ZrTiO4 (space group P21), (001) surface, 10.3 Å film by DFT-PBE => calculated VBM–CBM gap 2.67 eV [measured: bulk ZrTiO4 (alloy, Pbcn): band gap 3.65 eV (diffuse reflectance at room temperature)]
MgKAs (space group Pmmn), neutral K-site vacancy (V<sub>K</sub>), under -3% of biaxial strain in the (100) plane (on the ordered crystal's own axes), 24-atom cell by DFT-PBE (remark: doubtful: the moment doesn't fit the electron count, so bands are partly filled on this k-mesh) => cell spin magnetic moment 0.772 μB, maximum local spin moment 0.045 μB
GeO2 (space group P6422) by DFT-PBE => volume per atom 16.8 Å3/atom [measured: GeO2 (P42/mnm): volume 9.20 Å³/atom (diffraction)]
(11-20)-oriented Al<sub>6</sub>Ag surface (space group R-3), 7.5 Å film by DFT-PBEsol => density of electronic states g(E) within roughly 0.2 eV on either side of the Fermi level 0.365 states/eV per atom
GaS (space group R-3m), atomically thin sheet, 1 layer by PBE+D4 (remark: doubtful: it includes the strain energy of another functional's geometry) => E<sub>form</sub> -0.67 eV per atom
Ge<sub>3</sub>Si<sub>3</sub>N<sub>8</sub> (space group C2), O at the N position (O<sub>N</sub>) (site 1 of 4), 6.25% O by DFT (LDA) (remark: doubtful) => cell spin magnetic moment 1 μB
ZnMg<sub>3</sub>S<sub>4</sub> (space group Cmmm), neutral Zn-site vacancy (V<sub>Zn</sub>), 32-atom cell by mBJ (remark: doubtful) => cell spin magnetic moment 1.998 μB
Ga2AsP (space group P-4m2), neutral Ga vacancy (next to 4 P), 32-atom cell, from the pure elements by DFT (LDA) => energy of formation 3.99 eV
(11-20)-oriented α-GeTe surface (space group R3m), 12.5 Å film by DFT-r2SCAN (remark: doubtful: it includes the strain energy of another functional's geometry) => surface energy σ 0.22 J/m^2
Zn<sub>3</sub>Li (space group P6<sub>3</sub>/mmc), neutral Zn-site vacancy (V<sub>Zn</sub>), 24-atom cell by DFT-PBE (remark: doubtful) => density of electronic states g(E) within roughly 0.4 eV on either side of the Fermi level 0.267 states/eV per atom
PdRuSi<sub>4</sub> (space group R-3m), neutral H at an interstitial site (H<sub>i</sub>), 24-atom cell by DFT-PBE => density of electronic states g(E) within roughly 0.4 eV on either side of the Fermi level 0.289 states/eV per atom
TaHfC<sub>2</sub> (space group R-3m) by SCAN => density of electronic states g(E) within roughly 0.4 eV on either side of the Fermi level 0.257 states/eV per atom